Re2STe3 (P-3m1) by r2SCAN+rVV10 (remark: doubtful: two programs disagree under rVV10) -> lattice constant c 26.39 Å
MgCdPd3Si (magnesium cadmium palladium silicide) (R3m), -0.8% uniaxial strain along [1-100] by r²SCAN -> lattice constant c 11.26 Å, density 8.314 g/cm³, mean distance to the nearest neighbour 2.565 Å, shortest distance from Si to its first shell of neighbours 2.447 Å, longest distance from Si to its first shell of neighbours 2.452 Å, mean transverse strain 0.241 %
CdAg2SnTe4 (cadmium silver tin telluride) (I-42m) by r²SCAN (remark: doubtful: two programs disagree under PBEsol) -> lattice constant c 13.03 Å
WGe2 (tungsten germanide) (I4/mmm), -0.75% uniaxial strain along [100] by r²SCAN -> lattice constant c 8.191 Å, density 12.15 g/cm³, mean distance to the nearest neighbour 2.671 Å, shortest distance from Ge to its first shell of neighbours 2.659 Å, longest distance from Ge to its first shell of neighbours 2.766 Å, mean transverse strain 0.175 % [experiment: unstrained WGe2 (I4/mmm): a = 3.32, c = 8.192 Å (powder, diffraction); unstrained WGe2 (MoSi2 type, I4/mmm): density = 12.1 g/cm³ (X-ray density, Ge-rich limit of homogeneity range, X-ray powder diffraction)]
HgP2 (mercury phosphide) (C2/m) by PBEsol (remark: doubtful) -> lattice constant c 7.804 Å, β of the conventional cell 101.3 °
KRb3Pt2H4 (potassium rubidium platinum hydride) (P-4m2), -2.4% uniaxial strain along [100] by r²SCAN -> lattice constant c 8.086 Å, density 4.433 g/cm³, mean distance to the nearest neighbour 2.118 Å, shortest distance from H to its first shell of neighbours 1.655 Å, longest distance from H to its first shell of neighbours 1.657 Å, mean transverse strain 0.788 %
InGa2N2As (P3m1), +2.4% biaxial strain in the (10-10) plane by r²SCAN -> lattice constant c 9.060 Å, density 5.912 g/cm³, mean distance to the nearest neighbour 2.059 Å, shortest distance from N to its first shell of neighbours 1.950 Å, longest distance from N to its first shell of neighbours 2.200 Å, strain normal to the (10-10) plane -1.857 %
In4AlN5 (R3m), -4.5% uniaxial strain along [1-100] by r²SCAN -> lattice constant c 42.77 Å, density 6.466 g/cm³, mean distance to the nearest neighbour 2.058 Å, shortest distance from N to its first shell of neighbours 1.858 Å, longest distance from N to its first shell of neighbours 2.186 Å, mean transverse strain 1.452 %
NH4At (Imm2), -2% biaxial strain in the (001) plane by r²SCAN (remark: doubtful: two programs disagree under PBEsol) -> lattice constant c 5.268 Å
rhombohedral Al4C3, -1% uniaxial strain along [1-100] by r²SCAN -> lattice constant c 24.95 Å, density 3.005 g/cm³, mean distance to the nearest neighbour 1.956 Å, shortest distance from C to its first shell of neighbours 1.914 Å, longest distance from C to its first shell of neighbours 2.170 Å, mean transverse strain 0.216 % [experiment: unstrained Al4C3 (D71, R-3m): density = 2.95 g/cm³; unstrained Al4C3 (D7_1 type, R-3m): a = 3.33, c = 24.98 Å]
stannite-type Cu2ZnSnS4, +3% uniaxial strain along [100] by r²SCAN -> lattice constant c 10.74 Å, density 4.573 g/cm³, mean distance to the nearest neighbour 2.325 Å, shortest distance from Zn to its first shell of neighbours 2.355 Å, longest distance from Zn to its first shell of neighbours 2.355 Å, mean transverse strain -1.143 % [experiment: unstrained Cu2ZnSnS4 (kesterite, I-42m): a = 5.427, c = 10.848 Å (powder, X-ray diffraction), density = 4.54 g/cm³ (powder, measured density, not X-ray, direct density measurement)]
Pt8NiPd intermetallic (P4/m), -0.8% biaxial strain in the (001) plane by r²SCAN (remark: doubtful: the cells may be in different spin or electronic states, so their differences needn't come from the stated change) -> lattice constant c 3.953 Å, shortest distance from Pt to its first shell of neighbours 2.648 Å, longest distance from Pt to its first shell of neighbours 2.834 Å, strain normal to the (001) plane 1.285 %
TiPdGe (titanium palladium germanide) (P-62m), -0.5% uniaxial strain along [11-20] by r²SCAN -> lattice constant c 3.727 Å, density 8.091 g/cm³, mean distance to the nearest neighbour 2.558 Å, shortest distance from Ge to its first shell of neighbours 2.471 Å, longest distance from Ge to its first shell of neighbours 2.725 Å, mean transverse strain 0.182 % [experiment: unstrained TiPdGe (P-62m): a = 6.603, c = 3.7 Å (X-ray diffraction)]
LaNiCuGa (R3m), +3% uniaxial strain along [1-100] by r²SCAN -> lattice constant c 14.59 Å, density 7.193 g/cm³, mean distance to the nearest neighbour 2.542 Å, shortest distance from Ga to its first shell of neighbours 2.445 Å, longest distance from Ga to its first shell of neighbours 2.596 Å, mean transverse strain -0.980 %
LiAg2SbS4 (I-4), -1% uniaxial strain along [110] by HSE06 -> lattice constant c 11.30 Å, density 4.177 g/cm³, mean distance to the nearest neighbour 2.417 Å, shortest distance from Sb to its first shell of neighbours 2.352 Å, longest distance from Sb to its first shell of neighbours 2.353 Å, mean transverse strain 0.351 %
Hg3ZnS2Te2 (Pmm2) by r²SCAN (remark: doubtful) -> lattice constant c 12.22 Å